Experiment gives HgSe (F-43m) a volume of 28.15 Å³/atom (diffraction).
Task: estimate the rev-vdW-DF2 result for cinnabar-type mercury selenide.
Answer: volume 26.8 Å³/atom

Q: What does LDA give for rocksalt strontium telluride (-0.8% biaxial strain in the (001) plane)?
A: The volume is 34.5 Å³/atom.

Q: What does PBE+D4 give for rhombohedral ordered Mg0.5Cd0.5S (#166) (-0.8% uniaxial strain along [11-20])?
A: The volume is 18.7 Å³/atom.

Q: What does LDA give for tetragonal Hf2PbSrO6 (#132)?
A: The volume is 13.3 Å³/atom.

In the lab, BaSi (Cmcm) at ambient pressure shows a volume of 30.97 Å³/atom (diffraction).
Task: estimate the PBEsol result for BaSi (Cmcm) (at 1.5 GPa).
Answer: volume 29.2 Å³/atom

Task: estimate the PBEsol result for rhombohedral Cu3InO2 (#166).
Answer: volume 15.4 Å³/atom

Q: What does PBE give for rhombohedral ordered Sc0.5Ga0.5N (#166)?
A: The volume is 10.6 Å³/atom.

Task: estimate the PET-MAD-S 1.6 (machine-learned potential) result for orthorhombic W2NbGe6 (#21).
Answer: volume 15.3 Å³/atom

Q: What does LDA give for monoclinic Zn2SnMgO4 (#8) (+3% uniaxial strain along [001])?
A: The volume is 12.1 Å³/atom.

Q: What does LDA give for tetragonal TaAs (tantalum arsenide) (#109)?
A: The volume is 16.7 Å³/atom.

Task: estimate the PBEsol result for hexagonal ScInO3 (#194) (+1.5% biaxial strain in the (0001) plane).
Answer: volume 12.9 Å³/atom

Q: What does r²SCAN give for Sr2ZrTiO6 (Pmm2)?
A: The volume is 13.3 Å³/atom.

Task: estimate the PBEsol result for B20 RuGe (P213).
Answer: volume 14.1 Å³/atom

Measurements on ScAlO3 (Pnma) at ambient pressure find a volume of 9.30 Å³/atom (293 K, diffraction).
Q: What does PBEsol give for tetragonal ScAlO3 (scandium aluminate) (#140) (at 16 GPa)?
A: The volume is 8.7 Å³/atom.

Q: What does r²SCAN give for Ru3IrO8 (C2/m) (+0.75% biaxial strain in the (001) plane)?
A: The volume is 10.5 Å³/atom.

Experimentally, BaI2 (Pnma) has a volume of 42.18 Å³/atom (diffraction).
Task: estimate the PBE+D3(BJ) result for trigonal BaI2 (barium iodide) (#164).
Answer: volume 50.3 Å³/atom